Computed values

1. Fe2Pt3PdNi2 in Pmm2: TPSS N(E) within ~0.2 eV of EF 0.811 states/eV per atom, spin polarization near the Fermi level -54.92 %, highest spin moment of any atom 3.191 μB
2. GeGa2Te4, atomically thin sheet: GGA-PBEsol (remark: doubtful) N(E) within ~0.2 eV of EF 0.216 states/eV per atom
3. In2NAs in No. 156, (0001) in-plane biaxial strain of +0.5%: PBE+D3 N(E) within ~0.2 eV of EF 0.202 states/eV per atom, energy relative to the unstrained structure 0.453 meV per atom, half-trace of the in-plane stress tensor (compression negative) 0.595 GPa
4. WHfSTe3 in No. 156, in the WMoSTe3 lattice: GGA-PBE N(E) within ~0.2 eV of EF 0.589 states/eV per atom
5. BiFeO3 in No. 161, (0001) in-plane biaxial strain of +0.5%: WC (remark: not the ground state) N(E) within ~0.2 eV of EF 0.608 states/eV per atom, spin polarization near the Fermi level -63.90 %, highest spin moment of any atom 2.763 μB [expt.: unstrained BiFeO3 (R3c): ordered moment = 3.75 μB (for Fe)]
6. TiMoSi4 in No. 38: GGA-PBE N(E) within ~0.2 eV of EF 0.560 states/eV per atom
7. CaPb2Sb2 in No. 139, under an applied pressure of 4 GPa: PBE+D3 N(E) within ~0.2 eV of EF 0.424 states/eV per atom
8. RuCo2PtAl4 in No. 65: r²SCAN N(E) within ~0.2 eV of EF 0.340 states/eV per atom
9. Pd, (001) in-plane biaxial strain of -2%: PW91 N(E) within ~0.2 eV of EF 2.154 states/eV per atom, mean magnitude of the group velocity on the Fermi surface 2.804 10⁵ m/s, energy relative to the unstrained structure 5.085 meV per atom, half-trace of the in-plane stress tensor (compression negative) -2.915 GPa
10. MnPTe3, atomically thin sheet, biaxial in-plane strain ε = +3%: LDA N(E) within ~0.2 eV of EF 0.920 states/eV per atom, spin polarization near the Fermi level -51.06 %, highest spin moment of any atom 1.652 μB, mean normal membrane stress (tension positive) 2.298 N/m
11. WZrGe2 in No. 123, under an applied pressure of 5 GPa: GGA-PBE N(E) within ~0.2 eV of EF 0.666 states/eV per atom, mean magnitude of the group velocity on the Fermi surface 4.216 10⁵ m/s
12. ordered Ta0.5Nb0.5N in No. 187, uniaxial strain ε = +3% along [11-20]: GGA-PBEsol N(E) within ~0.2 eV of EF 0.076 states/eV per atom, energy relative to the unstrained structure 15.18 meV per atom, uniaxial stress (tension positive) 15.10 GPa
13. Pb2NbZrO6 in No. 123, in the Pb2NbTiO6 lattice: GGA-PBE N(E) within ~0.2 eV of EF 0.336 states/eV per atom
14. TiH2 in Fm-3m, on the lattice of ZrH2: GGA-PBEsol N(E) within ~0.2 eV of EF 0.734 states/eV per atom, mean magnitude of the group velocity on the Fermi surface 1.642 10⁵ m/s, elastic tensor component C11 54.19 GPa, elastic tensor component C12 41.69 GPa, elastic tensor component C44 -9.53 GPa
15. FeNi2 in I4/mmm: GGA-PBEsol N(E) within ~0.2 eV of EF 0.844 states/eV per atom, mean magnitude of the group velocity on the Fermi surface 3.607 10⁵ m/s, spin polarization near the Fermi level -57.23 %, highest spin moment of any atom 2.644 μB
16. WReSe4 in P-6m2, at 1 GPa: PBE+D3(BJ) N(E) within ~0.2 eV of EF 0.550 states/eV per atom, highest spin moment of any atom 0.001 μB
17. GeSi3C3Sn in No. 156, uniaxial strain ε = -1.6% along [11-20]: revTPSS N(E) within ~0.2 eV of EF 0.137 states/eV per atom
18. ordered W0.5Mo0.5 in No. 12, uniaxial strain ε = +0.5% along [010]: WC N(E) within ~0.2 eV of EF 0.540 states/eV per atom
19. beta-FeB in Pnma, spins ferromagnetic: GGA-PBEsol N(E) within ~0.2 eV of EF 0.784 states/eV per atom, spin polarization near the Fermi level -75.39 %, highest spin moment of any atom 1.183 μB [expt.: FeB (Pnma): ordered moment = 1.1 μB (for Fe, 4 K, magnetisation)]
20. CuSn3O4 in No. 99, (001) in-plane biaxial strain of -1.6%: LDA N(E) within ~0.2 eV of EF 0.207 states/eV per atom
21. TaSbI in No. 156: rev-vdW-DF2 N(E) within ~0.2 eV of EF 0.768 states/eV per atom, mean magnitude of the group velocity on the Fermi surface 3.717 10⁵ m/s
22. VNbN2 in No. 156: r²SCAN N(E) within ~0.2 eV of EF 0.485 states/eV per atom, mean magnitude of the group velocity on the Fermi surface 2.799 10⁵ m/s
23. SrCaMn2Bi4 in P4mm, -1.2% uniaxial strain along [100]: GGA-PBE (remark: not the ground state; doubtful) N(E) within ~0.2 eV of EF 0.692 states/eV per atom
24. Li3In in No. 225: WC N(E) within ~0.2 eV of EF 0.392 states/eV per atom, mean magnitude of the group velocity on the Fermi surface 8.536 10⁵ m/s
25. Mo2Ru3 in P-3m1: r²SCAN N(E) within ~0.2 eV of EF 0.944 states/eV per atom
26. AgSn2 in No. 191, under an applied pressure of 2 GPa: AM05 N(E) within ~0.2 eV of EF 0.422 states/eV per atom
27. rock salt ZrB in No. 225: PW91 N(E) within ~0.2 eV of EF 0.596 states/eV per atom, mean magnitude of the group velocity on the Fermi surface 6.343 10⁵ m/s
28. Al2H in No. 166: GGA-PBE N(E) within ~0.2 eV of EF 0.302 states/eV per atom, mean magnitude of the group velocity on the Fermi surface 12.20 10⁵ m/s
29. hcp Pt in P63/mmc: PBE+rVV10L N(E) within ~0.2 eV of EF 1.951 states/eV per atom, mean magnitude of the group velocity on the Fermi surface 3.638 10⁵ m/s
30. Ag3In3SnSb in No. 25, uniaxial strain ε = +2.4% along [010]: GGA-PBEsol N(E) within ~0.2 eV of EF 0.378 states/eV per atom, uniaxial stress (tension positive) 1.511 GPa
31. Pt6GaPb in No. 123: GGA-PBE N(E) within ~0.2 eV of EF 0.527 states/eV per atom
32. Pt2Ir2GeSi3 in Pm, on the lattice of Pt2Ni2GeSi3: GGA-PBE N(E) within ~0.2 eV of EF 0.132 states/eV per atom